[Boltzmann equation in r²SCAN] monoclinic Ga₂Si₂O₇ (P2₁/c): ratio of coherence conductivity κc to total lattice thermal conductivity κL at 300 K (BTE with the r2SCAN functional) = 3.67 %, ratio of largest to smallest principal lattice thermal conductivity at 300 K from the phonon Boltzmann equation at the r²SCAN level = 1.32, lattice thermal conductivity along the least conductive direction at 300 K (r2SCAN) = 8.70 W/mK, mean relative phonon linewidth at 300 K (BTE, r2SCAN) = 1.48 %, BTE-calculated mean phonon thermal conductivity κph at 300 K using the r²SCAN functional = 10.19 W/mK
[r2SCAN] orthorhombic Al₂SiO₅ (Cmcm): mean atomic volume = 9.2 Å³/atom; vs measured: Al2SiO5 (P-1): volume 9.17 Å³/atom (diffraction)
[r²SCAN+rVV10] cubic ordered Cd₀.₈₇₅Zn₀.₁₂₅Te(110) (F-43m): E_surf = 0.37 J m⁻²
[HSE06] trigonal CdMn₃SeS₃ (P3m1): theoretical energy gap = 2.11 eV